SCAN run on Ba2CaMoO6 [Fm-3m], biaxially strained by -1.5% in the (001) plane finished: volume = 14.4 Å³ per atom [expt.: unstrained Ba2CaMoO6 (Fm-3m): volume = 14.71 Å³/atom (diffraction)]
EAM (force field) run on CoFe3 [P4/mmm], biaxially strained by -1.5% in the (001) plane finished: volume = 11.4 Å³ per atom
DFT (PBEsol) run on Cr2N5Ti3 [C2/m], biaxially strained by +0.8% in the (010) plane finished: volume = 9.1 Å³ per atom
PET-OMat-S (machine-learned potential) run on delta-MoN [P63mc] finished: volume = 10.1 Å³ per atom [expt.: volume = 10.01 Å³/atom (diffraction)]
DFT (PBEsol) run on SrCl2 [Pnnm] (remark: doubtful) finished: volume = 32.6 Å³ per atom [expt.: SrCl2 (Fm-3m): volume = 28.30 Å³/atom (diffraction)]
PET-OMat-S (machine-learned potential) run on AuLiAl4 [Cccm] finished: volume = 16.5 Å³ per atom
DFT-LDA run on Ca [I4/mmm] finished: volume = 37.7 Å³ per atom [expt.: Ca (Fm-3m): volume = 43.34 Å³/atom (diffraction)]
optB88-vdW run on GaSb [I4mm], at 1.5 GPa finished: volume = 26.3 Å³ per atom
PBE+U run on Cd2NiO8V3 [P-1] finished: volume = 12.2 Å³ per atom
DFT (PBEsol) run on face-centered cubic Li, biaxially strained by +1% in the (111) plane finished: volume = 20.5 Å³ per atom [expt.: unstrained Li (Fm-3m): volume = 21.35 Å³/atom (diffraction)]
DFT (PBEsol) run on AlLa2MnO6 [P4/mmm], at 2.5 GPa finished: volume = 10.9 Å³ per atom
DFT (PBE) run on tetragonal Si2W, biaxially strained by +1% in the (001) plane finished: volume = 13.9 Å³ per atom [expt.: unstrained Si2W (I4/mmm): volume = 13.48 Å³/atom (diffraction)]
PET-OMAD-S+D3(BJ) (machine-learned potential) run on Al2SeS [P3m1], +3% biaxial strain in the (0001) plane finished: volume = 22.8 Å³ per atom
PET-OMat-S (machine-learned potential) run on NbNi2Ga [P4/mmm] finished: volume = 13.3 Å³ per atom
r2SCAN meta-GGA run on NbRu2Si2Zr [Pm], at 4 GPa finished: volume = 15.0 Å³ per atom
DFT (PBEsol) run on Ba3SnNb2O9 [P-3m1] finished: volume = 15.2 Å³ per atom
MACE-MPA-0 (machine-learned potential) run on HfO3Se5Ti3 [Pmm2], at 9 GPa finished: volume = 17.6 Å³ per atom
DFT (PBEsol) run on MoS6Te [P4/mmm], at 5 GPa finished: volume = 26.5 Å³ per atom
GFN1-xTB (tight binding) run on ordered Al0.25In0.75N [Imm2] (remark: doubtful: it relaxed to a cell whose proportions differ from the given one's by over 8%) finished: volume = 15.1 Å³ per atom
DFT (PBEsol) run on H6Mg2Os [Fm-3m], biaxially strained by +1% in the (111) plane finished: volume = 8.1 Å³ per atom
MACE-MPA-0 (machine-learned potential) run on CuO6Sr2Te [Fm-3m] finished: volume = 13.0 Å³ per atom [expt.: CuO6Sr2Te (I4/m): volume = 12.49 Å³/atom (diffraction)]
PET-MAD-S 1.6 (machine-learned potential) run on pyrite-type NiS2, biaxially strained by +1% in the (001) plane finished: volume = 14.8 Å³ per atom [expt.: unstrained NiS2 (Pa-3): volume = 15.32 Å³/atom (295 K, diffraction)]
DFT (PBE) run on CoLi2Mn3O8 [R-3m], +1% strain applied along the [11-20] axis finished: volume = 9.6 Å³ per atom
PET-OMAD-S (machine-learned potential) run on Cs2CuNbSe4 [Fddd], at 1 GPa finished: volume = 30.7 Å³ per atom [expt.: Cs2CuNbSe4 (Fddd) at ambient pressure: volume = 33.39 Å³/atom (293 K, diffraction)]